Calculated properties

- Al3Pd4La [R-3m]: hybrid DFT (HSE06) elastic constant C33 151.1 GPa, elastic constant C44 39.50 GPa, Poisson's ratio (Hill average) 0.321, longitudinal speed of sound in a polycrystal 4.749 km/s, transverse speed of sound in a polycrystal 2.436 km/s, elastic Debye temperature 311.6 K
- WVP2 [P-3m1]: DFT (r2SCAN) lattice constant a 3.173 Å, lattice constant c 6.330 Å, density 8.927 g/cm³, mean distance to the nearest neighbour 2.402 Å, mean distance from W to its 6 nearest neighbours 2.460 Å
- ordered Sn0.4Si0.4Ge0.2 [R3m], ε_[0001] = -2.4%, uniaxial: GFN1-xTB (tight binding) volume 26.3 Å³ per atom
- CuPdBa2P2 [P-6m2]: r²SCAN-L volume 24.0 Å³ per atom
- herzenbergite (tin monosulfide), ε_[001] = +1%, uniaxial: PET-OMat-S (machine-learned potential) mean lattice thermal conductivity at 300 K 1.673 W/(m K), mean lattice thermal conductivity at 300 K with a single isotope of each element 1.700 W/(m K) [measured: unstrained SnS (Pnma): thermal conductivity = 1.23 W/(m K) (polycrystal, 295 K, less the electrons' part, laser flash)]
- Al2CoFe [Fm-3m], under 15 GPa: EAM (force field) lowest optical phonon at the zone centre (negative if imaginary) 226.1 cm⁻¹
- Al2Ga3InP6 [Pmm2]: GFN1-xTB (tight binding) volume 22.5 Å³ per atom
- Cd2SnSiP4 [I-42m]: hybrid DFT (HSE06) (remark: doubtful) mean electron effective mass 0.13 electron masses
- ZnAuYLa [F-43m]: DFT (LDA) formation energy -0.54 eV per atom
- CaZn2Ag2 [I4/mmm]: PET-OMat-S (machine-learned potential) formation energy -0.22 eV per atom
- ordered GaP0.4As0.4Sb0.2 [R3m], at the lattice parameters of In5P2As2Sb: DFT (PBEsol) (remark: without LO-TO splitting) highest zone-center phonon frequency 276 cm⁻¹
- VSb2 [I4/mcm], -3% biaxial strain in the (110) plane: WC density of states within about 0.2 eV of the Fermi level 0.795 states/eV per atom
- Si3C2Ge [I-4m2], -1.5% biaxial strain in the (100) plane: hybrid DFT (HSE06) density of states within about 0.2 eV of the Fermi level 0.123 states/eV per atom, energy relative to the unstrained cell 2.231 meV/atom, mean in-plane stress, positive in tension -3.444 GPa
- Nb2VN3 [Cm]: RPA@r²SCAN formation energy -1.17 eV per atom
- LiAg5 [Pmmm]: DFT (r2SCAN) volume 16.9 Å³ per atom
- ordered Sr0.5Ca0.5AuGa [P-3m1]: SevenNet-0 (machine-learned potential) lowest optical phonon at the zone centre (negative if imaginary) 42.10 cm⁻¹